DFT results

compound	symmetry	case	functional	remark	theoretical band gap Eg [eV]	measured
GeSiO4(001) surface	P-421m, tetragonal	film thickness 5.6 Å	HSE06	-	4.7	-
ε-indium monoselenide	-	atomically thin sheet, 2L	HSE06	-	1.8	InSe (P-6m2): optical gap 1.9 eV (film, 2 layers, 300 K, photoluminescence)
Nb3NaK2O9	P3m1, trigonal	-	PBE0@PBE	-	4.9	-
AlNb4TiC2(11-20) surface	P-6m2, hexagonal	film thickness 7.7 Å	PBEsol	-	0.0	-
WO3 (tungsten trioxide)	R-3c, rhombohedral	-	PBE0@PBE	-	2.7	WO3 (monoclinic, P21/c): band gap 2.8 eV
Sc2TiSiO7	Cm	(010) surface, 4.3 Å film	PBE	-	3.2	-
TiSiO4	Cmmm	-	HSE06	-	2.6	-
BaSrMoO4	I4mm	-	LDA	-	0.0	-
WPdGe	P-62m	-	LDA	-	0.0	-
Hf3ZrS12	-	sheet	vdW-DF2	-	1.2	-
MgMnN2	I-42d	(110) surface, 9.6 Å film	RPBE	doubtful	0.0	-
NaI	-	(110) film, about 11 Å thick	HSE06@PBE	-	4.1	-